Simulation summary

Crystal  Symmetry  Case  Functional  Remark  Result  expt.
HfSe6Zr2  R-3  -  rVV10  -  ΔEf -1.30 eV/atom  -
hexagonal vanadium disilicide  -  +1% (11-20) biaxial strain  LDA  -  mean density of states in a window of roughly ±0.2 eV centred on EF 0.600 states/eV per atom; E(ε) − E(0) 3.712 meV atom⁻¹; average in-plane stress (tensile positive) 4.730 GPa  -
AgBiIn2NiSb  C2  at p = 8 GPa  PBEsol  without LO-TO splitting  highest-frequency Γ mode without LO–TO splitting 202 cm-1  -
AlCuIrNi  F-43m  -  N12  -  frequency of the lowest Γ-point optical mode (negative values denote imaginary frequencies) 173.5 cm-1  -
S2Se4TaW2  P3m1  -  vdW-DF3-opt1  -  mean density of states in a window of roughly ±0.2 eV centred on EF 0.442 states/eV per atom  -
W6PbGe2P3  Cmm2  -  optB88-vdW  -  mean density of states in a window of roughly ±0.4 eV centred on EF 0.472 states/eV per atom  -
Hg2Se3TeZn2  Cm  -  PET-OMAD-S (machine-learned potential)  -  bulk modulus K 52 GPa  -
AuSiY  P-6m2  -  r2SCAN  doubtful: it relaxed to a cell whose proportions differ from the given one's by over 8%  ΔEf -0.92 eV/atom  -
Ag2AlY  P63/mmc  -  LAK  -  mean density of states in a window of roughly ±0.2 eV centred on EF 0.522 states/eV per atom  -
gamma′-tetranickel nitride  -  -0.8% (001) biaxial strain  optB86b-vdW+SOC  -  mean density of states in a window of roughly ±0.2 eV centred on EF 1.593 states/eV per atom; maximum site-projected spin moment 0.609 Bohr magnetons; largest orbital moment magnitude on any atom 0.090 Bohr magnetons  -
AgAlSr2  C2  -  MACE-MPA-0 (machine-learned potential)  doubtful: it relaxed to a cell whose proportions differ from the given one's by over 8%  volume per atom 33.0 Å³/atom  -
rock-salt InP  Fm-3m  -  PET-OMAD-S (machine-learned potential)  -  νH 0.296; polycrystalline P-wave velocity 4.689 km s⁻¹; vt (polycrystal) 2.523 km s⁻¹; Debye temperature from elastic constants 307.1 K  InP (F-43m): Poisson's ratio = 0.292 (isotropic average of measured elastic constants), transverse speed of sound = 3.1 km/s, Debye temperature = 321 K; InP (zincblende, F-43m): longitudinal speed of sound = 5.13 km/s (300 K)
AgNi5  P4/mmm  -  LDA  -  mean density of states in a window of roughly ±0.2 eV centred on EF 1.577 states/eV per atom; near-EF spin polarization -75.30 %; maximum site-projected spin moment 0.612 Bohr magnetons  -
MgAuIn  F-43m  -  SevenNet-l3i5 (machine-learned potential)  -  bulk modulus K 60 GPa  -
AlLiPtTi  F-43m  -  PET-OMat-S (machine-learned potential)  -  ΔEf -0.86 eV/atom  -
Ge2Nb3Sn  P3m1  -  PBEsol  -  frequency of the lowest Γ-point optical mode (negative values denote imaginary frequencies) 23.41 cm-1  -
GaSiZr6  Pm-3  -  HSE06  -  volume per atom 20.4 Å³/atom  -
CuGaMgPd  F-43m  -  revTPSS  -  volume per atom 14.3 Å³/atom  -
AlAu5Hf  P4/mmm  -  SevenNet-0 (machine-learned potential)  doubtful: it relaxed to a cell whose proportions differ from the given one's by over 8%  bulk modulus K 114 GPa  -
CdCsNaS4Sn  I-4  -  PET-OMAD-S (machine-learned potential)  -  frequency of the lowest Γ-point optical mode (negative values denote imaginary frequencies) 49.61 cm-1  -
CaHSCl  P63mc  on the lattice of SrHSCl  PBEsol  -  mean high-frequency relative permittivity 2.842; isotropically averaged refractive index n(λ → ∞) 1.686; birefringence (ne − no) -0.138  -
Ba2CaSe3  P-3m1  -  PBEsol  -  static relative permittivity 13.5  -
NbRh  P4/mmm  +0.8% biaxial strain in the (100) plane  BEEF-vdW  -  frequency of the lowest Γ-point optical mode (negative values denote imaginary frequencies) 146.0 cm-1  -
GeTiZr  Pmm2  -  SevenNet-0 (machine-learned potential)  -  bulk modulus K 117 GPa  -
Al3InN4  P3m1  at p = 8 GPa  PET-OMAD-S (machine-learned potential)  -  mean κ_lat (T = 300 K) 92.25 W/(m·K); κ_lat ⊥ c at 300 K 123.5 W/(m·K); lattice contribution to the c-axis thermal conductivity at 300 K 29.78 W/(m·K); isotropic average of the lattice thermal conductivity tensor at 300 K in the absence of isotopic disorder 92.65 W/(m·K)  -
CGaTaTi  P-3m1  -  PBEsol+DMFT  -  long-time d-shell moment in the paramagnet (maximum over sites) 0.000 Bohr magnetons; largest unscreened (instantaneous) d-shell local moment 1.554 Bohr magnetons; ratio of the quasiparticle effective mass to the band mass 1.044  -
AgAu3NiSn  R3m  -  HSE06  -  ΔEf 0.09 eV/atom  -
Sr2PbO4-type cadmium orthostannate  -  applied [001]–[010] shear of +1.2%  PBEsol  without LO-TO splitting  highest-frequency Γ mode without LO–TO splitting 588 cm-1  -
reidite (zirconium orthosilicate)  -  at p = 10 GPa  r2SCAN  -  a-axis lattice constant 4.690 Å; unit-cell parameter c 10.36 Å; crystal density 5.345 g/cm³; average distance from each atom to its closest neighbor 1.718 Å; smallest first-neighbour distance of zirconium 2.130 Å; d_max from Zr to its first coordination shell 2.229 Å  ZrSiO4 (scheelite type, I41/a) at ambient pressure: density = 5.19 g/cm³; ZrSiO4 (scheelite, I41/a) at ambient pressure: a = 4.734 Å
ZrSiC2  R3m  -  PBEsol  -  ΔEf 0.03 eV/atom  -
RhTa5  C2/m  -  HISS  -  volume per atom 17.1 Å³/atom  -
alpha-boron  -  [11-20] axis strained uniaxially by +2.25%  PBEsol  -  volume per atom 7.3 Å³/atom  unstrained B (R-3m): volume = 7.32 Å³/atom (diffraction)